At the r2SCAN+rVV10 level, LiAlTe2 [P-4m2] shows a net magnetic moment μ of 0.00 Bohr magnetons per atom.
At the r2SCAN+rVV10 level, In1 Li3 Sb2 [I-42d, no. 122] shows a cell volume per atom of 24.0 Å^3/atom.
At the the study of adsorption in HSE06+D4 (starting from r2SCAN's structures) level, the Cu1 Na3 Nb2 O12 Sb2(001) surface [P-1, no. 2] shows a HSE06-D4 adsorption energy of CO of -1.06 eV, a HSE06-D4 adsorption energy of H2O of -0.51 eV and an E_ads(CO) − E_ads(H2O) (HSE06+D4) of -0.55 eV.
According to an estimate of Ce³⁺'s light (PBEsol ΔSCF and a learned potential's force constants, scaled to measurement), Cl8 Rb2 Sr3 [C2/m, no. 12] has an estimated photon energy of 5d → 4f emission from trivalent cerium of 3.42 eV.
According to an optimally tuned hybrid with spin-orbit coupling, Li3TaO4 [Pmn21] has a computed energy gap of 8.38 eV. As measured, Li3TaO4 (alloy, Fm-3m) has a band gap of 4.65 eV.
According to DFT-HSE06, As3 O12 Sb1 Sr2 [P63/mcm, no. 193] has a formation energy from the elements of -1.84 eV atom⁻¹.
According to derived from a search for surface states (r2SCAN+rVV10), CuBe2AlTe4 [I-4] has a surface-to-bulk band gap ratio (semilocal DFT) of 69 %.
According to r2SCAN+rVV10, BaPbO2 [C2/c] has a computed energy gap of 2.07 eV.